## tetragonal PbGeO₄ (space group I-4m2)
PBEsol+D3(BJ) results
formation energy per atom: -1.21 eV/atom

## LaFBr2 (space group P63/mmc)
PBEsol+D3 results
formation energy per atom: -2.98 eV/atom

## monoclinic Ag₂In (space group C2/c)
WC results
formation energy per atom: -0.05 eV/atom

## tetragonal CaAg₅Ga (space group I-4m2)
PBEsol results
formation energy per atom: -0.19 eV/atom

## KSnSb (space group R3m)
r2SCAN results
formation energy per atom: -0.43 eV/atom

## stannite Cu₂ZnSnSe₄
MACE-MPA-0 (machine-learned potential) results
formation energy per atom: -0.40 eV/atom
experiment: Cu2ZnSnSe4 (I-4): formation enthalpy = -392 kJ/mol (calorimetry of direct synthesis from the elements)

## cubic Pb₂CdTeO₆ (space group Fm-3m)
MACE-MPA-0 (machine-learned potential) results
formation energy per atom: -1.22 eV/atom

## Hf4GeC2S (space group P-6m2)
rMS-RPBEl results
formation energy per atom: -1.10 eV/atom

## tetragonal Ir₂InGa (space group P4/mmm)
optB86b-vdW results
formation energy per atom: -0.24 eV/atom

## trigonal BaAu₂AgZn₂ (space group P-3m1)
PBEsol+D3 results
formation energy per atom: -0.40 eV/atom

## monoclinic RbGaCl₃ (space group C2/m)
r²SCAN+D3(BJ)-ATM results
remark: doubtful: it includes the strain energy of another functional's geometry
formation energy per atom: -1.76 eV/atom

## cubic Zr₇In (space group Fm-3m)
LDA results
remark: doubtful: it includes the strain energy of another functional's geometry
formation energy per atom: -0.06 eV/atom